{"formula": "orthorhombic antiperovskite Ca₃SiO", "sg": "No. 62", "xc": "r²SCAN", "average high-frequency dielectric constant ε∞": 13.83}
{"formula": "Sr₂ZnBiSb", "sg": "No. 36", "xc": "r2SCAN+rVV10 and r2SCAN", "average high-frequency dielectric constant ε∞": 11.78}
{"formula": "chiolite Na₅Al₃F₁₄", "xc": "r²SCAN", "average high-frequency dielectric constant ε∞": 1.86}
{"formula": "NaErS₂", "sg": "No. 166", "xc": "r²SCAN", "average high-frequency dielectric constant ε∞": 4.80, "average total dielectric constant (electronic + ionic)": 12.6, "average polar optical phonon energy ħω_po [meV]": 38, "mean energy of the phonon modes ⟨Eph⟩ [meV]": 22}
{"formula": "HfTe5", "sg": "Cm", "xc": "r2SCAN+rVV10 and r2SCAN", "average high-frequency dielectric constant ε∞": 22.14}
{"formula": "NH₄TiOF₃", "sg": "No. 28", "xc": "r2SCAN+rVV10 and r2SCAN", "average high-frequency dielectric constant ε∞": 3.18}
{"formula": "ordered ZnSn₀.₅Si₀.₅As₂", "sg": "No. 121", "xc": "r²SCAN", "average high-frequency dielectric constant ε∞": 12.96}
{"formula": "PtSnSe", "sg": "No. 29", "xc": "r²SCAN", "average high-frequency dielectric constant ε∞": 20.44}
{"formula": "CdAs₂", "sg": "No. 98", "xc": "r2SCAN+rVV10 and r2SCAN", "average high-frequency dielectric constant ε∞": 12.46, "lab value": "electronic permittivity = 10 (high-frequency reflectivity)"}
{"formula": "Sb₃AsS₆", "sg": "No. 11", "xc": "r2SCAN+rVV10 and r2SCAN", "average high-frequency dielectric constant ε∞": 11.67}
{"formula": "Ge4TeSe3", "sg": "Pmn21", "xc": "r2SCAN+rVV10 and r2SCAN", "average high-frequency dielectric constant ε∞": 29.97}
{"formula": "Ag2GeS3", "sg": "Cmc21", "xc": "r²SCAN", "average high-frequency dielectric constant ε∞": 7.20, "average total dielectric constant (electronic + ionic)": 10.4, "average polar optical phonon energy ħω_po [meV]": 29, "mean energy of the phonon modes ⟨Eph⟩ [meV]": 22}
{"formula": "kesterite-type Cu₂ZnSnS₄", "xc": "r²SCAN", "average high-frequency dielectric constant ε∞": 9.28, "lab value": "electronic permittivity = 7 (room-temperature ellipsometry)"}
{"formula": "Cu₂O₃", "sg": "No. 43", "xc": "r²SCAN", "average high-frequency dielectric constant ε∞": 14.84}
{"formula": "Ta₃O₆N", "sg": "No. 8", "xc": "r²SCAN", "average high-frequency dielectric constant ε∞": 5.20}
{"formula": "Ca₃(AsO₄)₂", "sg": "No. 166", "xc": "r²SCAN", "average high-frequency dielectric constant ε∞": 3.23}